WC predicts that CuLiO in I4/mmm, no. 139 has a calculated minimum direct band gap of 1.723 eV. r²SCAN+rVV10 predicts that SrCaBr4 in P4/nmm (remark: doubtful: it includes the strain energy of another functional's geometry) has a ΔHf of -2.31 eV atom⁻¹. PBEsol predicts that MoZrSi4 in F222, no. 22 has a calculated bandgap of 0.00 eV. r²SCAN predicts that Ti2CaBaO6 in Fm-3m, no. 225 (in the BaSrTi2O6 lattice) has an isotropic shear modulus μ (Hill approximation) of 112.6 GPa, an E_Hill of 277.4 GPa, a single-crystal elastic constant C11 of 311.9 GPa, a single-crystal elastic constant C12 of 103.0 GPa and a single-crystal elastic constant C44 of 118.3 GPa. Measurements on CrSi2 (P6422) find a volume of 12.02 Å³/atom (diffraction). r²SCAN+rVV10 predicts that hexagonal chromium disilicide has a V/N of 11.5 Å³/atom. When WS2 (P63/mmc) is measured, the volume is 17.68 Å³/atom (diffraction). GFN1-xTB (tight binding) predicts that 2H-tungsten disulfide in P63/mmc, no. 194 (remark: doubtful: it relaxed to a cell whose proportions differ from the given one's by over 8%) has a V/N of 17.1 Å³/atom. vdW-DF2 gives Co2Pd in Immm, no. 71 (remark: doubtful: it relaxed to a cell whose proportions differ from the given one's by over 8%) a V/N of 13.9 Å³/atom. PET-OMAD-S (machine-learned potential) predicts that Mo3WNbTa3 in Cmm2, no. 35 (+0.5% (001) biaxial strain) has a V/N of 16.5 Å³/atom. PBE predicts that chalcopyrite lithium indium telluride (+3% (001) biaxial strain) has a lattice strain perpendicular to the (001) planes of -3.477 %. Measurements on unstrained LiAlO2 (P41212) find a volume of 10.43 Å³/atom (345 K, diffraction). SevenNet-0 (machine-learned potential) predicts that α-lithium aluminate in R-3m, no. 166 (+1% (0001) biaxial strain) has a V/N of 8.5 Å³/atom. rev-vdW-DF2 predicts that MoAlGeN in P-6m2, no. 187 (pressurized to 1.5 GPa) has a N(E) within ~0.2 eV of EF of 0.504 states/eV per atom. PBEsol gives InB3N4 in P-43m a ΔHf of -0.34 eV atom⁻¹. r²SCAN predicts that Ca2KRbF6 in Fm-3m, no. 225 has a calculated minimum direct band gap of 7.229 eV. PW91 gives a free-standing 2D crystal of MoReS4 a work function Φ of 4.53 eV. Experiment gives unstrained Ta2O5 (phase not stated) a band gap of 3.9 eV. HSE06@PBE predicts that tantalum pentoxide in Cmmm, no. 65 (-0.5% (001) biaxial strain) has a calculated bandgap of 3.98 eV. PET-OMat-S (machine-learned potential) predicts that Al3SbAs2 in P3m1, no. 156 has a V/N of 25.7 Å³/atom. Experiment gives unstrained Ba2YNbO6 (Fm-3m) a volume of 14.99 Å³/atom (diffraction). PBEsol predicts that Ba2YNbO6 in Fm-3m (+2% biaxial strain in the (111) plane) has a V/N of 15.2 Å³/atom. PET-OMat-S (machine-learned potential) gives TiHfSi4 in Amm2, no. 38 a ΔHf of -0.55 eV atom⁻¹. LDA gives Ag3Zn3CdSn in Pmm2 (remark: doubtful) a N(E) within ~0.2 eV of EF of 0.272 states/eV per atom. PBEsol predicts that Zn4MgO5 in C2/m, no. 12 (-0.5% (001) biaxial strain) (remark: without LO-TO splitting) has a maximum zone-center phonon frequency (no LO-TO splitting) of 507 cm^-1. PBE+D3(BJ) gives Au2Li in P6/mmm, no. 191 a lowest zone-center optical phonon frequency (negative if imaginary) of -38.03 cm^-1. PW91 gives AlGaIn2N4 in Aem2, no. 39 (remark: doubtful: it includes the strain energy of another functional's geometry) a total energy with respect to the I-4-ordered phase of 5.825 meV atom⁻¹. Measurements on unstrained Sb2SeTe2 (R-3m) find a volume of 30.32 Å³/atom (302 K, diffraction). SevenNet-l3i5+D3(BJ) (machine-learned potential) gives tetradymite-type Sb2SeTe2 in R-3m (+2% biaxial strain in the (0001) plane) a V/N of 29.9 Å³/atom. As measured, LiCl (Fm-3m) has a highest zone-centre phonon of 201 cm⁻¹ (film, far-infrared transmission). PET-OMAD-S (machine-learned potential) gives B1 lithium chloride (-2% (110) biaxial strain) (remark: without LO-TO splitting) a maximum zone-center phonon frequency (no LO-TO splitting) of 246 cm^-1.